Computed values

At the DFT-PBEsol level, orthorhombic CdCu2O3 [Cmmm] shows a volume per atom of 11.6 Å³/atom.

According to DFT (r2SCAN), tetragonal Ti4Cu3 [I4/mmm] (lattice parameters set to Ti4Ag3 values) has a DOS within ~0.2 eV of E_F of 0.674 states/eV per atom.

According to hybrid DFT (HSE06), tetragonal Ba2RuNbO6 [P4/mmm] (ordered P4/mmm structure with 33% unlike-atom pairs) has a net magnetization of 0.11 μ_B/atom.

According to PET-OMat-S (machine-learned potential), monoclinic strontium pyroantimonate [C2/m] has a bulk elastic modulus of 72 GPa.

At the LAK level, TaWIr6 [P-6m2] shows a DOS within ~0.2 eV of E_F of 0.427 states/eV per atom.

According to PBEsol+DMFT, Mn2GeCl6 [P-31m] has a largest persistent d-electron local moment in the paramagnet of 4.870 μB and a maximum equal-time d-shell moment of 4.883 μB.

According to hybrid DFT (HSE06), tetragonal SrCuMnGe2 [I-4m2] (+3% strain along the [001] axis, no transverse cell relaxation) (remark: doubtful) has a strain-induced change in total energy of 5.860 meV/atom and a tension-positive uniaxial stress of 3.033 GPa.

According to MACE-MPA-0 (machine-learned potential), trigonal Sc2TiN3 [P-3m1] has a volume per atom of 10.8 Å³/atom.

At the DFT-PBEsol level, tetragonal Mn2Ta2CSi2 [I4/mmm] shows a polycrystalline shear wave velocity of 3.444 km/s and a Debye temperature (elastic) of 492.4 K.

At the PET-MAD-S 1.6 (machine-learned potential) level, orthorhombic ZrInSn [Cmcm] shows a G_VRH of 49.30 GPa, a Hill Young's modulus E_H of 123.1 GPa, a polycrystalline Poisson's ratio ν (Hill average) of 0.248, a v_L (polycrystal) of 4.311 km/s, a polycrystalline shear wave velocity of 2.495 km/s and a Debye temperature (elastic) of 291.2 K.

At the DFT (r2SCAN) level, chalcopyrite copper gallium diselenide [I-42d] (-0.8% biaxial strain parallel to (110)) shows a volume per atom of 21.6 Å³/atom. Experimentally, unstrained CuGaSe2 (I-42d) has a volume of 21.76 Å³/atom (293 K, diffraction).

According to DFT-PBEsol, monoclinic CaNbVO6 [Cm] (+1.5% [010]/[100] shear strain) (remark: doubtful) has an electron effective mass of 2.47 m_e.

At the DFT-PBEsol level, MnCu2Ga [P4/mmm] shows an a-axis length of 3.598 Å, a lattice parameter c of 3.770 Å, a calculated density of 8.567 g cm⁻³ and a nearest-neighbor distance averaged over all atoms of 2.544 Å.

According to SCAN, tetragonal ordered Ga0.8Al0.2As [I-4] (+1% biaxial strain parallel to (001)) has an electron effective mass of 0.06 m_e.

At the DFT-PBEsol level, orthorhombic HfIrCu [Cmcm] shows a lowest q = 0 optical phonon frequency ν_opt (minus sign if imaginary) of 85.21 cm-1.

At the hybrid DFT (HSE06) level, trigonal Pt2Cu7 [P-31m] shows a formation energy per atom of -0.11 eV per atom.